Calculated properties

With r²SCAN, we obtain for calcium ruthenium manganese oxide (Ca4RuMnO8) (P4/mmm) a largest spin moment on one atom of 3.010 μB.
In experiments on Zn3P2 (P42/nmc), the formation enthalpy is -165.3 kJ/mol (298 K). Calculations on Zn3P2 (trizinc diphosphide) (Pn-3m) with AM05 yield an energy of formation of 0.01 eV/atom.
In the lab, unstrained La2Si2O7 (P-1) shows a volume of 13.17 Å³/atom (diffraction). Calculations on La2Si2O7 (lanthanum pyrosilicate) (P21/m) (under biaxial strain of +0.5% in the (001) plane) with r²SCAN yield a volume of 14.9 Å³/atom.
With PBEsol, we obtain for PdNiSn2 intermetallic (P-3m1) (remark: without LO-TO splitting) a top optical phonon of 234 cm-1.
Calculations on Mg4Se3Te (Cm) with PBE (remark: doubtful) yield a hole mass (harmonic mean over directions) of 0.539 m_e.
In the lab, WSe2 (P63/mmc) at ambient pressure shows a band gap of 1.25 eV (an indirect gap, at an unstated temperature). With PBEsol0, we obtain for 2H-tungsten(IV) selenide (P63/mmc) (under 1 GPa) a calculated band gap of 1.89 eV.
With PBE, we obtain for ordered Sc0.8In0.2N (C2/m) (remark: without LO-TO splitting) a top optical phonon of 581 cm-1.
With PBE+D3(BJ), we obtain for Sn7ZnO8 (Pmm2) (-0.5% biaxial strain in the (001) plane) a mean electron mass of 0.36 m_e.
With r²SCAN+rVV10, we obtain for magnesium zinc oxide (MgZn5O6) (C222) (uniaxial [001] strain of +3%) a hole mass (harmonic mean over directions) of 0.636 m_e.
With GFN1-xTB (tight binding), we obtain for Pb2SeTe (R-3m) a volume of 27.9 Å³/atom.
Calculations on Pb3Ti2SiO9 (P4/mmm) with PBEsol yield a lattice constant a of 3.882 Å, a lattice constant c of 11.42 Å, a density of 8.581 g/cm³, a mean distance to the nearest neighbour of 2.047 Å, a shortest distance from Si to its first shell of neighbours of 1.731 Å and a longest distance from Si to its first shell of neighbours of 1.941 Å.
With LDA, we obtain for In5AlN6 (Cm) (+2.25% uniaxial strain along [100]) an energy relative to the unstrained cell of 3.634 meV/atom and a uniaxial stress, positive in tension of 3.632 GPa.
When TiCo2Sn (Fm-3m) is measured, the ordered moment is 1.03 μB (for Co, Moment per Co). Calculations on Heusler TiCo2Sn (Fm-3m) with PBEsol yield an elastic constant C12 of 146.0 GPa, an elastic constant C44 of 105.3 GPa, a largest spin moment on one atom of 1.011 μB, a Poisson's ratio (Hill average) of 0.304, a longitudinal speed of sound in a polycrystal of 5.827 km/s and a transverse speed of sound in a polycrystal of 3.091 km/s.
With PBE+U, we obtain for delafossite ScCuO2 (R-3m) ([11-20]–[1-100] shear strain: +2.25%) (remark: doubtful) a hole mass (harmonic mean over directions) of 1.051 m_e.
Calculations on Ca2SbTaO6 (I4/m) with LDA yield a volume of 13.2 Å³/atom.
When unstrained SnO (P4/nmm) is measured, the smallest direct gap is 2.27 eV. With WC, we obtain for tetragonal tin(II) oxide (under biaxial strain of +2.4% in the (001) plane) a calculated smallest direct gap of 1.736 eV.